Calculated properties

DFT-PBEsol run on ordered Hf0.5Ti0.5GeTe (P4mm) finished: average volume per atom = 19.7 Å^3/atom
DFT (LDA) run on ordered YAl0.25Ga0.75O3 (P-1) (remark: doubtful) finished: hole effective mass (harmonic mean over directions) = 3.068 m_e
revM11 run on ordered Cd0.2Zn0.8Se (R3m), biaxially strained by -0.75% in the (0001) plane (remark: doubtful: the k-mesh, or the interpolation on it, may be too coarse) finished: theoretical smallest valence-to-conduction band gap at the same k-point = 7.645 eV; vs measured: Cd0.2Zn0.8Se (alloy, zincblende, F-43m): band gap = 2.37 eV (film, 300 K, spectroscopic ellipsometry)
DFT-HSE06 run on CaCu2Si (P6_3/mmc) finished: bulk elastic modulus = 67 GPa
PET-OMat-S (machine-learned potential) run on ordered Ga0.75Al0.25Sb0.5As0.5 (Fmm2) finished: average volume per atom = 26.9 Å^3/atom
DFT-r2SCAN run on ordered HgS0.25Se0.5Te0.25 (P3m1) finished: ΔEf = -0.21 eV per atom
DFT-HSE06 run on Ta3NbAs4P4 (P1) finished: ΔEf = -0.71 eV per atom
DFT-r2SCAN run on BrCl4ITl2Zr (Cm) (remark: doubtful: two programs disagree under PBEsol) finished: electron effective mass = 1.87 m_e
Stillinger-Weber (force field) run on Cd2HgZnSe3S (Pmm2), +1.2% biaxial strain in the (001) plane finished: average volume per atom = 26.0 Å^3/atom
DFT-PBEsol run on Al2SiTe (I-42d) finished: ΔEf = -0.09 eV per atom
revTPSS run on Ba3MgC4N8 (R-3m) (remark: doubtful: it includes the strain energy of another functional's geometry) finished: mixing enthalpy with respect to R-3m MgCN2 and R-3m BaCN2 = 76.88 meV/atom
DFT-PBEsol run on CdClIMgO2Pb (Cm) (remark: doubtful) finished: electron effective mass = 0.64 m_e
DFT-PBEsol run on EuGe3Ni (I4mm) finished: frequency of the lowest Γ-point optical mode (negative values denote imaginary frequencies) = 96.62 1/cm
r2SCAN+rVV10 run on Ca5MgSSe5 (Cm) finished: theoretical band-gap energy = 2.63 eV
r2SCAN+D3(BJ) run on N (C2/c), external pressure of 4 GPa finished: frequency of the lowest Γ-point optical mode (negative values denote imaginary frequencies) = 105.2 1/cm
DFT-PBEsol run on Zn3CdAl2P2N8 (P1) finished: bulk elastic modulus = 189 GPa